In4B9N13 [No. 164] by r2SCAN → formation energy per atom -0.89 eV per atom
Sn2SbTe [No. 166] by r²SCAN+rVV10 → mass density 6.53 g/cc, ΔE vs. competing phases 26 meV/atom, energy of cohesion 3.18 eV per atom, electronic DOS g(EF) 0.35 per eV per atom
CoNi9 [No. 63] by r2SCAN → maximum on-site magnetic moment 2.06 μB, volume magnetization μ0M 0.94 T, modulus of the electron spin polarization P(EF) 74 %, energy change from FM to the most stable non-FM ordering 52 meV per magnetic atom [measured: Co0.1Ni0.9 (alloy, fcc, Fm-3m): saturation moment per atom 0.712 μB (298 K)]
Mg6ScHf5N12 [No. 22] by r2SCAN → mass density 7.80 g/cc, ΔE vs. competing phases 35 meV/atom, energy of cohesion 5.95 eV per atom, electronic DOS g(EF) 0.19 per eV per atom
Ga4As2S3 [No. 36], (0 1 0) face by r²SCAN+rVV10 → ionization potential (IP) 6.08 eV
Sr2BiI [R-3m] by r²SCAN+rVV10 → atomic volume 40.3 A^3/atom
Sb2O3(SO4)2 [No. 155], (0001) face by HSE06, as a correction to r²SCAN+rVV10 → HSE06 depth of the valence band maximum below the vacuum level 10.60 eV, EA (HSE06, most stable surface) 6.44 eV
RbZrTi4NbSi10As2 [Pmm2] by r2SCAN → rigidity modulus 66 GPa, E-modulus 162 GPa
BaSc3S4 [No. 139], NSP calculation by r2SCAN → mass density 3.87 g/cc, energy of cohesion 5.12 eV per atom, electronic DOS g(EF) 0.585 per eV per atom
Ca3P2 [No. 12] by r2SCAN → rigidity modulus 24 GPa, E-modulus 61 GPa
delafossite AgFeO2 [No. 166] by HSE06 → calculated minimum direct band gap 2.42 eV, calculated energy gap including spin-orbit interaction 2.37 eV [measured: optical gap 1.82 eV (3-layer polytype, powder, diffuse reflectance)]
Al38VN39 [No. 157], neutral nitrogen vacancy defect, under nitrogen-rich conditions by r2SCAN → energy of formation 4.67 eV
MoO2 [Pnma] by r2SCAN → atomic volume 10.8 A^3/atom [measured: MoO2 (P21/c): volume 10.96 Å³/atom (diffraction)]
As2S3 [Pmn21] by HSE06 → calculated minimum direct band gap 3.05 eV [measured: As2S3 (phase not stated): smallest direct gap 2.9 eV (single crystal, optical absorption and reflectivity)]
AlTiVO4 [No. 74] by r2SCAN → calculated minimum direct band gap 0.42 eV
Ce3Si3N [No. 63] by r2SCAN → maximum on-site magnetic moment 0.75 μB, volume magnetization μ0M 0.25 T, modulus of the electron spin polarization P(EF) 73 %, energy change from FM to the most stable non-FM ordering 7 meV per magnetic atom
Hf2AlGe [No. 38], (0 0 1) face by PBEsol → surface energy γ 1.82 J/m2
LiCaCu2Al2 [Cmmm], (130) surface by PBEsol → surface energy γ 1.11 J/m2
MgBeAsN3 [Cc] by HSE06 → magnetic moment 0.00 Bohr magnetons per atom
BiSb3Te6 [No. 160], (10-17) face by r²SCAN+rVV10 → surface energy γ 0.41 J/m2
K2Pd2V2OS7 [No. 4], (1 0 -1) face by r²SCAN+U+rVV10 → surface energy γ 0.71 J/m2
Fe14Cu3Al10Si [No. 25] by r2SCAN → maximum on-site magnetic moment 2.79 μB, volume magnetization μ0M 0.00 T, modulus of the electron spin polarization P(EF) 0.00 %
Ca2C3H3Br4 [P-3] by r2SCAN → formation energy per atom -1.21 eV per atom
Hf9N8Te8 [R-3m] by r2SCAN → magnetic moment 0.00 Bohr magnetons per atom